First-principles data

Sc4Ir7Si6 (space group Im-3m)
functional: GGA-PBEsol
mean atomic volume: 15.0 Å³/atom

MnCoGe (space group Pnma)
functional: r²SCAN
shear modulus of elasticity: 65 GPa
E: 170 GPa

Ti$_3$Ni$_4$ (space group P$\bar{6}$m2, hexagonal)
functional: r²SCAN
mean atomic volume: 12.7 Å³/atom
expt.: Ti3Ni4 (R-3): volume = 13.23 Å³/atom (diffraction)

Bi2Sn2Se2S3 (space group P-3m1)
functional: G₀W₀@r2SCAN, before the exciton
calculated fundamental gap from G0W0 without electron–hole interaction: 0.62 eV

Ba2HfS4 (space group I4/mmm)
functional: r2SCAN+rVV10
formation energy from the elements: -2.26 eV per atom

KCdAu$_3$(CN)$_6$ (space group P312, trigonal)
functional: r²SCAN
formation energy from the elements: 0.12 eV per atom

Li$_2$OH$_3$F$_3$ (space group Cmc2$_1$, orthorhombic)
functional: GGA-PBE
mean atomic volume: 9.3 Å³/atom

CoSbAs (space group P2$_1$/c, monoclinic)
functional: r²SCAN
volumetric mass density: 8.05 g/cm3
signed distance to the hull of all other phases (positive above): -11 meV atom⁻¹
cohesive energy of the solid: 3.59 eV per atom

Cs2TlBiF6 (space group Fm-3m)
functional: GGA-PBE
volumetric mass density: 5.31 g/cm3
signed distance to the hull of all other phases (positive above): -23 meV atom⁻¹
cohesive energy of the solid: 3.74 eV per atom

LuBi$_3$O$_6$ (space group R3, rhombohedral)
functional: r2SCAN+rVV10
mean atomic volume: 15.3 Å³/atom

PuNi3-type YNi$_3$
functional: r²SCAN
formation energy from the elements: -0.35 eV per atom

Mn$_6$V$_2$O$_{11}$ (space group P$\bar{1}$, triclinic)
functional: r2SCAN+U
mean atomic volume: 14.4 Å³/atom

Ca3VN3 (space group Cmcm)
functional: GGA-PBE
volumetric mass density: 3.15 g/cm3
signed distance to the hull of all other phases (positive above): -28 meV atom⁻¹
cohesive energy of the solid: 4.91 eV per atom

Ca$_3$Ru$_6$B$_5$ (space group P$\bar{6}$m2, hexagonal)
functional: r²SCAN
volumetric mass density: 6.70 g/cm3
cohesive energy of the solid: 5.67 eV per atom
DOS at the Fermi level: 0.53 per eV per atom

K2W3Mo3Te6 (space group P-6)
functional: HSE06
calculated band gap: 0.39 eV

cubic perovskite barium zirconate
functional: r²SCAN
mean atomic volume: 14.9 Å³/atom
expt.: volume = 14.73 Å³/atom (diffraction)

RbGaH$_2$ (space group Cmcm, orthorhombic)
functional: HSE06
calculated band gap: 1.60 eV

MoSbTe$_2$ (space group P$\bar{3}$m1, trigonal)
functional: r2SCAN+D4
mean atomic volume: 27.6 Å³/atom

CsRb$_2$Bi (space group Fm$\bar{3}$m, cubic)
functional: r2SCAN+rVV10
formation energy from the elements: -0.52 eV per atom

NaLi$_2$GaP$_2$ (space group I$\bar{4}$2d, tetragonal)
functional: r2SCAN+rVV10
mean atomic volume: 18.0 Å³/atom

LiCu4FeO8 (space group P2/m)
functional: r²SCAN
volumetric mass density: 4.56 g/cm3
signed distance to the hull of all other phases (positive above): 116 meV atom⁻¹
cohesive energy of the solid: 4.07 eV per atom

hexagonal Al$_4$SiC$_4$, compare: mixture
functional: GGA-PBEsol
GGA-PBEsol bandgap E$_g$: 1.03 eV
expt.: band gap = 2.4 eV (hexagonal, single crystal, UV-Vis-NIR transmittance)

potassium hexafluorotantalate (space group P6$_3$/mmc, hexagonal)
functional: r²SCAN
total magnetic moment per atom: 0.00 μB/atom

SrZnIn (space group P6$_3$/mmc, hexagonal)
functional: r²SCAN
volumetric mass density: 5.38 g/cm3
cohesive energy of the solid: 2.31 eV per atom
DOS at the Fermi level: 0.51 per eV per atom